Simulation summary

Calculations on trigonal Ag2H (P-3m1, no. 164) with LDA yield a ρ of 10.29 g cm⁻³, an avg. NN distance r_NN of 2.095 Å, a lattice parameter a of 2.889 Å, a unit-cell edge length c of 4.836 Å and a mean distance between the hydrogen site and the 6 closest atoms of 2.095 Å.

With rev-vdW-DF2, we obtain for monoclinic TiPtSe4 (P21/m, no. 11) a mean distance between the titanium site and the 6 closest atoms of 2.566 Å.

Calculations on trigonal ScGe2BiSe5 (P3m1, no. 156) (-1% biaxial strain in the (0001) plane) with rev-vdW-DF2 yield a lattice parameter a of 3.866 Å, a unit-cell edge length c of 17.29 Å, a ρ of 5.891 g cm⁻³, an avg. NN distance r_NN of 2.687 Å, a shortest Bi–X distance (X in the first shell) of 2.832 Å and a maximum distance from Bi to its first-shell neighbors of 3.156 Å.

Calculations on trigonal ordered WS0.5Se0.5Te (P3m1, no. 156) with LDA (remark: doubtful: it includes the strain energy of another functional's geometry) yield an enthalpy of formation of -0.40 eV per atom.

Calculations on hexagonal EuCo2Al9 (P6/mmm, no. 191) (at 15 GPa) with GGA-PBEsol yield a net magnetization of 0.58 μB per atom.

Calculations on a sheet of ZrSnTe4 (+2.4% uniaxial strain along a shortest lattice vector) with LDA yield a resulting in-plane strain in the transverse direction of -0.579 %.

With r²SCAN, we obtain for orthorhombic In3Al3P3Sb2As (Aem2, no. 39) (remark: doubtful: the gap is so narrow that the bands may be inverted) a conduction-band effective mass of 0.33 m₀.

With GGA-PBEsol, we obtain for monoclinic ordered Cd0.25Zn0.75O (Cm, no. 8) (-1% biaxial strain in the (100) plane) a lattice parameter a of 22.45 Å, a lattice constant b of 3.269 Å, a unit-cell edge length c of 5.739 Å, a ρ of 6.071 g cm⁻³, an avg. NN distance r_NN of 1.988 Å and a shortest Cd–X distance (X in the first shell) of 2.147 Å.

Calculations on tetragonal Ge2Si (I4/mmm, no. 139) with GGA-PBE yield a volume per atom of 18.8 A^3/atom.

With LDA, we obtain for orthorhombic ordered Mg0.8Zn0.2O (Immm, no. 71) (on the lattice of Mg4CdO5) a calculated lowest direct band-gap energy E_dir of 3.178 eV.

Calculations on monoclinic CoNi3GeSi3 (Pm, no. 6) (+1% biaxial strain in the (010) plane) with WC yield a DOS within ~0.2 eV of E_F of 0.298 states/eV per atom.

With CHGNet 0.3.0 (machine-learned potential), we obtain for orthorhombic In2AlAs2Sb (Imm2, no. 44) (+2% uniaxial strain along [001], other dimensions held) (remark: without LO-TO splitting) an ω_max(Γ) of 254 cm-1.

With r²SCAN, we obtain for rhombohedral Tl3SbS3 (R3m, no. 160) (+0.75% uniaxial strain along [11-20]) a lowest Γ-point phonon frequency excluding acoustic modes (imaginary reported as negative) of 29.81 cm-1, an average electronic part of the relative permittivity of 8.261 and an isotropically averaged refractive index n(λ → ∞) of 2.874.

In the lab, Ni0.5Pt0.5 (alloy, Fm-3m) shows an ordered moment of 0.28 μB (for Ni, magnetic diffuse neutron scattering). With GGA-PBE, we obtain for rhombohedral NiPt (R-3m, no. 166) a DOS within ~0.2 eV of E_F of 1.460 states/eV per atom, an average Fermi velocity of 3.280 10⁵ m/s, a spin polarization near the Fermi level of -67.43 % and a largest local magnetic moment (spin contribution) of 0.806 μ_B.

Calculations on tetragonal copper(I) orthovanadate (I-42m, no. 121) (+1% uniaxial strain along [100]) with GGA-PBE yield a unit-cell edge length c of 9.033 Å, a ρ of 5.317 g cm⁻³, an avg. NN distance r_NN of 1.879 Å, a shortest V–X distance (X in the first shell) of 1.778 Å, a maximum distance from V to its first-shell neighbors of 1.778 Å and an average lateral strain of -0.484 %.

Calculations on trigonal ordered ZrGe0.5Si0.5O4 (P3m1, no. 156) with rigid-ion Morse (force field) yield a volume per atom of 25.0 A^3/atom.